* rhombohedral LiAgCl2 (space group R-3m, No. 166): HSE06@PBE theoretical Eg^dir 4.595 eV
* trigonal HfTa5N6 (space group P-31m, No. 162): DFT (PBE) average volume per atom 11.1 Å³/atom
* zinc-blende ZnSe (space group F-43m), -1% biaxial strain in the (111) plane: Stillinger-Weber (force field) average volume per atom 22.5 Å³/atom [experiment: unstrained ZnSe (F-43m): volume 22.76 Å³/atom (diffraction)]
* monoclinic RbNaH2O2 (space group Pm, No. 6), +3% biaxial strain in the (001) plane: DFT (PBE) energy relative to the unstrained structure 3.439 meV/atom, mean biaxial stress (tension positive) 1.007 GPa
* rhombohedral Ta3MoO6 (space group R3, No. 146): DFT (PBE) DOS near EF (about ±0.2 eV) 0.535 states/eV per atom
* monoclinic CoNiGeSi (space group Pm, No. 6), +6.75% shear strain between [001] and [010]: LAK DOS near EF (about ±0.2 eV) 0.335 states/eV per atom
* rhombohedral Fe6AgSn4 (space group R-3m, No. 166): PET-OMat-S (machine-learned potential) single-crystal elastic constant C44 9.56 GPa
* tetragonal KNb4O5F (space group P4/mmm, No. 123): r2SCAN meta-GGA average volume per atom 13.2 Å³/atom [experiment: volume 13.15 Å³/atom (diffraction)]
* orthorhombic FeCoNi (space group Imm2, No. 44), +1% biaxial strain in the (001) plane: DFT (PBE) DOS near EF (about ±0.2 eV) 1.162 states/eV per atom, avg. Fermi velocity vF 2.435 10⁵ m/s, spin polarization P close to the Fermi level -72.81 %, maximum local spin moment 2.606 μ_B, energy relative to the unstrained structure 2.451 meV/atom, mean biaxial stress (tension positive) 3.599 GPa
* hexagonal V2InC (space group P6_3/mmc, No. 194), +1.5% biaxial strain in the (0001) plane: r2SCAN meta-GGA DOS near EF (about ±0.2 eV) 0.729 states/eV per atom, energy relative to the unstrained structure 5.950 meV/atom, mean biaxial stress (tension positive) 3.726 GPa
* Ga4O3 (space group P21/m): PBE+D3(BJ) D_calc 5.833 g/cm3, average nearest-neighbor distance 2.070 Å, lattice constant a 6.654 Å, unit-cell parameter b 2.930 Å, unit-cell parameter c 9.959 Å, conventional unit cell angle β 106.6 deg
* orthorhombic ordered In0.75Ga0.25 (space group Cmmm, No. 65), at 2 GPa: DFT (PBEsol) minimum optical phonon frequency ω_min at the Γ point (imaginary modes negative) 35.42 cm⁻¹
* Sn2GeSi (space group P-4m2), +0.5% biaxial strain in the (001) plane: PBE+D3 energy relative to the unstrained structure 0.319 meV/atom, mean biaxial stress (tension positive) 0.399 GPa
* fcc tin: DFT-LDA (remark: doubtful) avg. Fermi velocity vF 14.87 10⁵ m/s
* NbCo2 (space group Fd-3m): DFT-LDA formation enthalpy -0.24 eV/atom [experiment: formation enthalpy -13.7 kcal/mol (298 K)]
* trigonal Cd2Zn6S5Se3 (space group P3m1, No. 156), +1.5% biaxial strain in the (11-20) plane: DFT (PBEsol) strain along the (11-20) plane normal -1.309 %